DFT results

With revPBE, we obtain for BaAl2Te4 in I422 (remark: without LO-TO splitting) a maximum zone-center phonon frequency (no LO-TO splitting) of 337 cm-1. With PBEsol, we obtain for fluorite-type Ga2Pt (remark: without LO-TO splitting) a maximum zone-center phonon frequency (no LO-TO splitting) of 170 cm-1. Calculations on IrSi4Ti in Amm2 with SevenNet-l3i5 (machine-learned potential) (remark: without LO-TO splitting) yield a maximum zone-center phonon frequency (no LO-TO splitting) of 400 cm-1. Calculations on Al3As2InSb2 in Pmm2 with PBEsol (remark: without LO-TO splitting) yield a maximum zone-center phonon frequency (no LO-TO splitting) of 346 cm-1. Calculations on ordered InAs0.5Sb0.5 in P-4m2 (on the lattice of In2PSb) with LDA (remark: without LO-TO splitting) yield a maximum zone-center phonon frequency (no LO-TO splitting) of 226 cm-1. With LDA, we obtain for ordered Sn0.125Si0.375Ge0.5 in Amm2 (-3% biaxial strain in the (001) plane) (remark: without LO-TO splitting) a maximum zone-center phonon frequency (no LO-TO splitting) of 417 cm-1. With SevenNet-0 (machine-learned potential), we obtain for ordered Ta0.5Nb0.5P in P3m1 (remark: doubtful: it relaxed to a cell whose proportions differ from the given one's by over 8%; without LO-TO splitting) a maximum zone-center phonon frequency (no LO-TO splitting) of 452 cm-1. With PBE, we obtain for CsCl-type RuSc (+0.75% biaxial strain in the (001) plane) (remark: without LO-TO splitting) a maximum zone-center phonon frequency (no LO-TO splitting) of 207 cm-1. Calculations on AsLi3 in Fm-3m with PBE+D3 (remark: without LO-TO splitting) yield a maximum zone-center phonon frequency (no LO-TO splitting) of 405 cm-1. With r²SCAN, we obtain for O6PbSr2Zr in Fm-3m (at 2.5 GPa) (remark: without LO-TO splitting) a maximum zone-center phonon frequency (no LO-TO splitting) of 829 cm-1. Calculations on WC-type NNb in P-6m2 with optB88-vdW (remark: without LO-TO splitting) yield a maximum zone-center phonon frequency (no LO-TO splitting) of 508 cm-1. Calculations on zinc-blende InN (-2.4% biaxial strain in the (001) plane) with GFN1-xTB (tight binding) (remark: without LO-TO splitting) yield a maximum zone-center phonon frequency (no LO-TO splitting) of 436 cm-1. As measured, InN (F-43m) has a highest zone-centre phonon of 457 cm⁻¹ (film, Raman scattering). With PBEsol, we obtain for wurtzite AlAs in P6_3mc (-3% biaxial strain in the (0001) plane) (remark: without LO-TO splitting) a maximum zone-center phonon frequency (no LO-TO splitting) of 373 cm-1. In experiments on unstrained AlAs (zinc blende, F-43m), the highest zone-centre phonon is 363 cm⁻¹ (Raman). Calculations on Hf2O6PbSr in Pmm2 with MACE-MPA-0 (machine-learned potential) (remark: without LO-TO splitting) yield a maximum zone-center phonon frequency (no LO-TO splitting) of 752 cm-1. With PET-OMAD-S (machine-learned potential), we obtain for TiO2 in P42/nmc (remark: without LO-TO splitting) a maximum zone-center phonon frequency (no LO-TO splitting) of 651 cm-1. In experiments on TiO2 (rutile, P42/mnm), the highest zone-centre phonon is 826 cm⁻¹ (Raman). With PET-OMat-S (machine-learned potential), we obtain for AlC2GaTi6 in P4/mmm (remark: without LO-TO splitting) a maximum zone-center phonon frequency (no LO-TO splitting) of 702 cm-1. Calculations on Al2GaInO6 in R3 with MACE-MPA-0+D3(BJ) (machine-learned potential) (remark: without LO-TO splitting) yield a maximum zone-center phonon frequency (no LO-TO splitting) of 690 cm-1. Calculations on AlLiS2 in R-3m with PET-OMat-S (machine-learned potential) (remark: without LO-TO splitting) yield a maximum zone-center phonon frequency (no LO-TO splitting) of 461 cm-1. With optB88-vdW, we obtain for Ag4CdLa2Tl in P4/mmm (remark: without LO-TO splitting) a maximum zone-center phonon frequency (no LO-TO splitting) of 143 cm-1. Calculations on 3R-MoS2 in R3m (+2.25% biaxial strain in the (0001) plane) with MACE-MPA-0+D3(BJ) (machine-learned potential) (remark: without LO-TO splitting) yield a maximum zone-center phonon frequency (no LO-TO splitting) of 465 cm-1. Experimentally, unstrained MoS2 (P63/mmc) has a highest zone-centre phonon of 470 cm⁻¹ (300 K, infrared reflectivity). Calculations on CrLiRu2 in Fm-3m (+1% biaxial strain in the (001) plane, other dimensions held) with PET-MAD-S 1.6 (machine-learned potential) (remark: without LO-TO splitting) yield a maximum zone-center phonon frequency (no LO-TO splitting) of 499 cm-1. With r²SCAN, we obtain for a nanosheet of Se2Te2TiZr (+3% biaxial strain in its plane) (remark: without LO-TO splitting) a maximum zone-center phonon frequency (no LO-TO splitting) of 258 cm-1. Calculations on La2PtSnO6 in R-3 with SevenNet-0 (machine-learned potential) (remark: without LO-TO splitting) yield a maximum zone-center phonon frequency (no LO-TO splitting) of 493 cm-1. Calculations on Li5AlN2Te in P4/mmm with LDA (remark: without LO-TO splitting) yield a maximum zone-center phonon frequency (no LO-TO splitting) of 828 cm-1. Calculations on AgZr3 in Pm-3m with PET-OMat-S (machine-learned potential) (remark: without LO-TO splitting) yield a maximum zone-center phonon frequency (no LO-TO splitting) of 185 cm-1. Calculations on AgCuIn in I4mm with PBEsol (remark: without LO-TO splitting) yield a maximum zone-center phonon frequency (no LO-TO splitting) of 164 cm-1. Calculations on O4SiV in I4_1md with MACE-MPA-0 (machine-learned potential) (remark: without LO-TO splitting) yield a maximum zone-center phonon frequency (no LO-TO splitting) of 788 cm-1. Calculations on Ga2N3Y in P2_1/m with PBEsol (remark: without LO-TO splitting) yield a maximum zone-center phonon frequency (no LO-TO splitting) of 741 cm-1. Calculations on CoNiPt2 in R-3m with PET-OMat-S (machine-learned potential) (remark: without LO-TO splitting) yield a maximum zone-center phonon frequency (no LO-TO splitting) of 240 cm-1. Calculations on K3NaCr2O8 in P-3m1 (at 3 GPa) with PET-OMAD-S (machine-learned potential) (remark: without LO-TO splitting) yield a maximum zone-center phonon frequency (no LO-TO splitting) of 987 cm-1. As measured, K3NaCr2O8 (P-3m1) at ambient pressure has a highest zone-centre phonon of 943.5 cm⁻¹ (powder, 297 K, infrared absorption). Calculations on AsBPTl in R3m with LDA (remark: without LO-TO splitting) yield a maximum zone-center phonon frequency (no LO-TO splitting) of 724 cm-1. Calculations on ε-FeSi with PBEsol (remark: without LO-TO splitting) yield a maximum zone-center phonon frequency (no LO-TO splitting) of 482 cm-1. In the lab, it shows a highest zone-centre phonon of 436 cm⁻¹ (cubic B20, Raman scattering).